ordered HfSi0.75Ge0.25 (P2/m, No. 10) by TPSS → density of electronic states g(E) within roughly 0.2 eV on either side of the Fermi level 0.450 states/eV per atom
wurtzite SiGe (P63mc) by PBEsol → lowest ω_opt(Γ) (< 0 if imaginary) 66.98 cm^-1
ordered KCl0.75Br0.25 (Pmmm, No. 47), +2.4% biaxial strain in the (010) plane by LDA → maximum first-shell bond length around potassium 3.784 angstrom, perpendicular strain ε_⊥ along the (010) normal -1.932 %
Al2NiRu (P4/mmm, No. 123), +0.8% uniaxial strain along [001] by PBE → lowest ω_opt(Γ) (< 0 if imaginary) 158.0 cm^-1
ordered Mg0.375Cd0.625 (P3m1, No. 156), +3% uniaxial strain along [1-100], other dimensions held by PBE → computed band gap 0.00 eV
NiCoO4, two-dimensional (2D) nanosheet, +1% uniaxial strain along a shortest lattice vector by PBE → electron work function 7.67 eV
rutile (TiO2), +2% uniaxial strain along [001], other dimensions held by Buckingham (force field) → strain energy per atom 5.423 meV atom⁻¹, uniaxial normal stress (compression negative) 8.427 GPa
NiPt2TiSi4 (Pm, No. 6) by PBE → enthalpy of formation -0.55 eV/atom
Li5PS4Cl2 (Amm2, No. 38), +0.75% uniaxial strain along [010] by r2SCAN → computed min. direct gap 3.278 eV
ordered Ta0.5Nb0.5Si2 (P2, No. 3) by PET-MAD-S 1.6 (machine-learned potential) → enthalpy of formation -0.50 eV/atom
PbSi7C8 (P3m1, No. 156) by GFN1-xTB (tight binding) → volume 11.9 Å³ per atom
K6CSe (P-6m2), at 12 GPa by PET-OMat-S (machine-learned potential) → volume 23.3 Å³ per atom
HgTe (F-43m) by LDA → volume 33.9 Å³ per atom [experiment: volume = 34.01 Å³/atom (diffraction)]
Cu3Mg2O5 (I-4m2, No. 119) by PBEsol → enthalpy of formation -1.34 eV/atom
Ba2PtAuAs2 (P-6m2), +0.75% biaxial strain in the (11-20) plane by PBE → volume 27.6 Å³ per atom
ordered In0.5Ga0.5N (P3m1, No. 156), -1.5% biaxial strain in the (11-20) plane by PBE (remark: doubtful: the gap is so narrow that the bands may be inverted) → directional harmonic mean hole mass ⟨1/m_h*⟩⁻¹ 0.124 m_0
ScSbTe3 (Immm), at 4 GPa by PBE → lattice constant a 4.101 angstrom, b 6.063 angstrom, unit-cell parameter c 22.89 angstrom, ρ 6.412 g/cc, avg. NN distance r_NN 2.925 angstrom, Sc-site bond length averaged over the 6 nearest neighbours 2.968 angstrom
Sb3GaSe4Te2, two-dimensional (2D) nanosheet, +0.5% biaxial strain in its plane by HSE06@PBE (remark: doubtful) → electron affinity (EA) 4.55 eV
SrHI (P4/nmm) by PBE+D3(BJ) (remark: doubtful) → unit-cell parameter c 8.156 angstrom [experiment: c = 8.375 Å (powder, Guinier X-ray diffraction)]
MnCl2 (P-3m1) by rVV10 (remark: not the ground state) → net magnetic moment μ 1.67 Bohr magnetons per atom
Ga2AlP2As (P3m1), at 2 GPa by GW (G0W0@PBE) → computed band gap 2.04 eV
cubic SnSrO3 by LDA → energy per atom referenced to the I4/mcm structure 53.57 meV atom⁻¹
Ge2SiC (R3m) by rev-vdW-DF2 → density of electronic states g(E) within roughly 0.2 eV on either side of the Fermi level 0.297 states/eV per atom, Fermi-surface average of v_F 7.305 10⁵ m/s
Mn2Ag2Si2O7 (Ama2, No. 40) by r2SCAN → largest on-site spin moment 4.490 μ_B